Crystal & Symmetry & experiment & Method & Result \\
\hline
GdH₂ (gadolinium dihydride) & Fm3̄m & volume = 12.43 Å³/atom (diffraction) & DFT-r2SCAN & volume 12 Å³/atom \\
UTiNb₂O₁₀ & Fddd & - & DFT-HSE06 & calculated least direct gap 4.21 eV \\